{"formula": "monoclinic ZrTiO4 (zirconium titanate)", "sg": "C2/m, monoclinic", "case": "(100) facet, d_slab = 5.1 Å", "xc": "DFT (PBEsol)", "valence band maximum below the vacuum level [eV]": 5.97}
{"formula": "trigonal SnPbSSe", "sg": "P3m1, trigonal", "case": "(11-20) facet, d_slab = 4.1 Å", "xc": "r2SCAN meta-GGA", "valence band maximum below the vacuum level [eV]": 5.04}
{"formula": "Cd2Hg2SeTe3", "sg": "R3m", "case": "(11-20) surface, 6.9 Å film", "xc": "DFT (PBE)", "valence band maximum below the vacuum level [eV]": 5.21}
{"formula": "In3GaSe4", "sg": "Pm", "case": "sheet, 2 layers", "xc": "PBE+D3(BJ)", "remark": "doubtful", "valence band maximum below the vacuum level [eV]": 5.69}
{"formula": "BC8 carbon", "case": "(001) facet, slab thickness 8.9 Å, H-passivated", "xc": "r2SCAN meta-GGA", "valence band maximum below the vacuum level [eV]": 3.51}
{"formula": "portlandite CaH2O2", "case": "atomically thin sheet, 4-layer slab", "xc": "optB86b-vdW", "valence band maximum below the vacuum level [eV]": 4.92}
{"formula": "orthorhombic CdZn2O3", "sg": "Cmc2_1, orthorhombic", "case": "(100) facet, d_slab = 5.1 Å", "xc": "DFT (PBE)", "valence band maximum below the vacuum level [eV]": 6.37}
{"formula": "orthorhombic LiSi2N3", "sg": "Cmc2_1, orthorhombic", "case": "(110) facet, d_slab = 4.6 Å", "xc": "WC", "valence band maximum below the vacuum level [eV]": 5.19}
{"formula": "Hg6SeTe5", "sg": "Cm", "case": "(010) surface, 6.8 Å film", "xc": "DFT (PBEsol)", "valence band maximum below the vacuum level [eV]": 4.98}
{"formula": "rhombohedral GeSb2SeTe3", "sg": "R3m, rhombohedral", "case": "atomically thin sheet, number of layers: 1", "xc": "rev-vdW-DF2", "remark": "doubtful", "valence band maximum below the vacuum level [eV]": 5.98}
{"formula": "hexagonal Zn2SSe", "sg": "P6_3mc, hexagonal", "case": "(10-10) facet, d_slab = 6.8 Å", "xc": "DFT (PBE)", "valence band maximum below the vacuum level [eV]": 5.71}
{"formula": "ZnO (zinc oxide)", "case": "(10-10) facet, d_slab = 11.4 Å", "xc": "PBE0@PBE", "valence band maximum below the vacuum level [eV]": 7.76, "experiment": "ionisation energy 7.82 eV ((10-10) face)"}